{"compound": "2H-gallium(III) arsenide", "system": "-0.75% (0001) biaxial strain", "method": "DFT-PBE", "computed smallest direct gap [eV]": 0.429, "measured": "unstrained GaAs (zincblende, F-43m): band gap = 1.4 eV"}
{"compound": "YScSi2O7", "space_group": "C2", "system": "+3.6% shear deformation between [010] and [100]", "method": "GW (G0W0@PBE)", "computed smallest direct gap [eV]": 7.596}
{"compound": "ordered CuAl0.5Ga0.5O2", "space_group": "P-3m1", "system": "-2% (0001) biaxial strain", "method": "GW (G0W0@PBEsol)", "computed smallest direct gap [eV]": 3.331}
{"compound": "ordered Cd0.6Zn0.4Se0.8Te0.2", "space_group": "Cm", "method": "HSE06@PBE", "computed smallest direct gap [eV]": 1.371}
{"compound": "potassium palladium(II) chloride", "space_group": "P4/mmm", "method": "HSE06@PBE", "computed smallest direct gap [eV]": 3.137, "measured": "optical gap = 1.83 eV (single crystal, 8 K, optical absorption)"}
{"compound": "CeOS", "space_group": "F-43m", "method": "B3LYP", "computed smallest direct gap [eV]": 2.762}
{"compound": "rock-salt ZnO", "space_group": "Fm-3m", "system": "+0.5% biaxial strain in the (001) plane", "method": "GW (G0W0@PBE)", "computed smallest direct gap [eV]": 3.335, "measured": "unstrained ZnO (P63mc): band gap = 3.2 eV (300 K)"}
{"compound": "GeSi9", "space_group": "I-4", "method": "HSE06@PBE", "computed smallest direct gap [eV]": 1.853}